Simulation summary

With DFT-r2SCAN, we obtain for SnSe (Pm-3m) a volume per atom of 24.7 Å3/atom. Experimentally, SnSe (Fm-3m) has a volume of 27.27 Å³/atom (diffraction).